Computed values

At the PBEsol level, δ-AuSn (at 2 gigapascals) shows a dilatation ΔV/V of -2.049 %.

According to r2SCAN, a sheet of ZrSn$_{2}$S$_{3}$Se$_{3}$ has a mean nearest-neighbor separation of 2.593 Å, a thickness d from the bottommost to the topmost atom of 2.993 Å, a length of lattice vector a of 6.533 Å and a ⟨d$_{NN}$⟩ (Zr site, 3-fold coordination) of 2.524 Å.

According to PBE, CsCl-type MgPd (space group Pm-3m) has a volume per atom of 16 Å3/atom. When it is measured, the volume is 15.78 Å³/atom (diffraction).

At the LDA (VWN) level, NiSbTe$_{4}$ (space group P2/m) (biaxial ε$_{∥}$ = +0.8%, (010) plane) shows an average DOS within approximately ±0.2 eV of the Fermi level of 0.594 states/eV per atom.

According to PBE+D3(BJ), cubic RbGeBr3 (space group Pm-3m) has a minimum optical phonon frequency ω$_{min}$ at the Γ point (imaginary modes negative) of -63.99 1/cm.

According to rev-vdW-DF2, 1T-CrTe$_{2}$ (space group P-3m1) has a volume per atom of 25 Å3/atom.

According to r2SCAN, RbAgF$_{3}$ (space group Pm-3m) (+1% [111] uniaxial strain) has a volume per atom of 17 Å3/atom. In the lab, unstrained RbAgF3 (I4/mcm) shows a volume of 16.94 Å³/atom (diffraction).

At the r2SCAN+rVV10 level, Mg2LiIr3In2 (space group P-4m2) (remark: doubtful: it includes the strain energy of another functional's geometry) shows a formation energy of -0.4 eV/atom.

According to HSE06, SiGe (space group R3m) has a calculated E$_{g}$^dir of 1.478 eV.

At the PBE level, K$_{4}$ZnBiAs (space group R3m) ((10-10) plane strained biaxially by +1%, remaining dimensions unchanged) (remark: without LO-TO splitting) shows a highest optical phonon frequency at Γ of 282 1/cm.

According to SevenNet-0 (machine-learned potential), FeGe$_{2}$ (space group Fmmm) has a volume per atom of 14 Å3/atom.

According to GFN1-xTB (tight binding), AgCdC12 (space group P6/mmm) has a calculated band gap of 0.0 eV.

According to PBEsol, B2 CoAl (space group Pm-3m) has a volume per atom of 11 Å3/atom.

According to r2SCAN, WN (space group P6$_{3}$mc) (biaxial ε$_{∥}$ = +2%, (0001) plane) has an average DOS within approximately ±0.2 eV of the Fermi level of 0.717 states/eV per atom, an average band velocity magnitude at E$_{F}$ of 3.762 10⁵ m/s, an E$_{strain}$ of 12.74 meV/atom and a mean biaxial stress (tension positive) of 8.345 GPa.

According to PBE, orthorhombic InS has a calculated band gap of 0.9 eV. In experiments on it, the band gap is 2.07 eV (β, orthorhombic, indirect).

According to PBEsol, RbKAl2F8 (space group Cmmm) has a length of lattice vector a of 7.192 Å, a b of 7.193 Å, a unit-cell edge length c of 6.241 Å, a ρ of 3.400 g/cm^3 and a mean nearest-neighbor separation of 1.979 Å.

At the r2SCAN level, TaVO5 (space group P2/m) (remark: doubtful: it includes the strain energy of another functional's geometry) shows a formation energy of -2.7 eV/atom.

According to PBE, NbNiV$_{2}$Si$_{4}$ (space group Pmm2) (remark: doubtful: it includes the strain energy of another functional's geometry) has a formation energy of -0.3 eV/atom.

At the PBEsol level, HgZn$_{5}$S$_{6}$ (space group Pm) (keeping the HgZn$_{5}$Se$_{6}$ lattice) shows an average electron effective mass of 0.10 m_e.

According to PBE, SrCaMn$_{2}$Bi$_{4}$ (space group P4mm) (-1.2% [100] uniaxial strain) (remark: not the ground state) has a unit-cell edge length c of 11.01 Å, a ρ of 7.736 g/cm^3, a mean nearest-neighbor separation of 3.084 Å, a minimum distance from Mn to its nearest neighbors of 2.832 Å, a longest Mn–neighbour distance in the first coordination sphere of 2.846 Å and a ⟨ε$_{⊥}$⟩ of 0.421 %.

According to PBE, NaPb (space group Pm-3m) has a ρ of 6.701 g/cm^3, a mean nearest-neighbor separation of 3.334 Å, a length of lattice vector a of 3.849 Å and a ⟨d$_{NN}$⟩ (Na site, 8-fold coordination) of 3.334 Å.

At the r2SCAN level, Na$_{4}$Ti$_{3}$Mn$_{2}$O$_{12}$ (space group P-3) shows a maximum local spin moment of 2.700 μB.

At the revPBE level, GeSi$_{3}$ (space group P3m1) (remark: without LO-TO splitting) shows a highest optical phonon frequency at Γ of 476 1/cm. When Si0.75Ge0.25 (diamond-type random alloy, Fd-3m) is measured, the highest zone-centre phonon is 502 cm⁻¹ (film, 300 K, Raman scattering).

According to mBJ, TiSi$_{2}$C$_{3}$ (space group P3m1) (biaxial ε$_{∥}$ = -1.5%, (0001) plane) has an orientationally averaged effective hole mass (harmonic average) of 0.769 m_e.